First-principles data

With vdW-DF-cx, we obtain for hexagonal cadmium sulfide ([0001]–[11̄00] shear strain: +0.75%) a lowest optical phonon at the zone centre (negative if imaginary) of 31.51 cm⁻¹.
With DD-RSH-CAM, we obtain for AuSiAs (space group R3m, No. 160) a calculated band gap of 1.23 eV.
Calculations on GaZn₃Sr (space group I4mm, No. 107) with WC yield a density of states within about 0.2 eV of the Fermi level of 0.425 states/eV per atom.
With rSCAN, we obtain for AlPd₂La (space group R3̄m, No. 166) a density of states within about 0.2 eV of the Fermi level of 0.555 states/eV per atom and a mean Fermi velocity of 5.419 10⁵ m/s.
With DFT-PBEsol, we obtain for Ag₂CaS₂ (space group P3̄m1, No. 164) an electron effective mass of 0.15 m_e.
Calculations on half-Heusler FeTaSb ((111) biaxial strain, ε = +1.6%) with DFT (r2SCAN) yield a lattice constant a of 5.953 Å, a density of 11.29 g/cm³, a mean distance to the nearest neighbour of 2.529 Å, a shortest distance from Fe to its first shell of neighbours of 2.518 Å, a longest distance from Fe to its first shell of neighbours of 2.598 Å and a strain normal to the (111) plane of -1.365 %. Experimentally, unstrained FeTaSb (cubic half-Heusler, F-43m) has a = 5.938 Å (ceramic, powder XRD).
Calculations on MgScTi (space group P3m1) (on the lattice of MgScZr) with DFT (LDA) yield a density of states within about 0.2 eV of the Fermi level of 1.248 states/eV per atom and a mean Fermi velocity of 1.402 10⁵ m/s.
Calculations on BaLi₂S₂ (space group P3̄m1, No. 164) with hybrid DFT (HSE06) yield a calculated smallest direct gap of 4.075 eV.